Simulation summary

crystal  symmetry  system  method  remark  theoretical bandgap [eV]  observed
rhombohedral CaY4ReIr2AlH24  #160  -  DFT-HSE06  -  2.89  -
monoclinic SmInS3  #11  -  HSE06+D3  4f levels left out  2.05  -
rhombohedral KSnSb  #166  -  DFT-HSE06  -  0.74  KSnSb (P63mc): optical gap 0.54 eV (from a Tauc plot for an indirect gap, at an unstated temperature, by diffuse reflectance)
chalcopyrite MgSiP2  I-42d  start: r²SCAN  GW (G0W0 from r²SCAN)  -  2.34  band gap 2.34 eV (chalcopyrite, UV-vis-NIR transmittance)
trigonal Te3S  #152  -  DFT-HSE06  -  1.15  -
trigonal SrPb2  #164  -  DFT-HSE06  -  0.00  -
CdInPS  Pmm2  -  DFT-HSE06  -  1.16  -
tetragonal B4AsP3  #121  -  DFT-HSE06  -  1.89  -
rhombohedral ordered SnAs0.25P0.75  #148  -  DFT-HSE06  -  0.67  -
rhombohedral Be2ScTaO6  #148  -  DFT-HSE06  -  5.50  -
rhombohedral CaZnO2  #166  -  DFT-r2SCAN  -  3.40  -
orthorhombic VReS4  #51  -  DFT-HSE06  -  1.10  -
trigonal SrMg2N2  #164  -  DFT-HSE06  -  2.91  -
Ti2RuO6  P42/mnm  -  DFT-r2SCAN  -  0.59  -
cubic Y2Si2O7  #227  -  DD-r²SCANH with spin-orbit coupling  -  8.00  -
tetragonal ordered Hg0.5Zn0.5I2  #110  -  DFT-HSE06  -  2.73  -
hexagonal YN  #194  -  DFT-HSE06  -  1.68  YN (Fm-3m): band gap 1.5 eV
hexagonal BS  #194  -  HSE06+D3  -  2.37  BS (rhombohedral (r-BS), R-3m): optical gap 3.1 eV (powder, absorption onset at 400 nm, p-type, UV-vis absorption)
trigonal PtSn3Se2S6  #164  -  HSE06+D3  -  1.77  -
tetragonal ordered Li2Cd0.5Zn0.5S2  #111  -  r²SCANh  -  3.55  -
Mo5NiSi2  P-4m2  -  DFT-r2SCAN  -  0.00  -
tetragonal K2HgSiO4  #82  -  DFT-r2SCAN  -  2.22  -
TiCuSiTe  P4/nmm  -  DFT-r2SCAN  -  0.00  -
orthorhombic Mg8TiSn7N16  #26  -  DFT-HSE06  -  2.40  -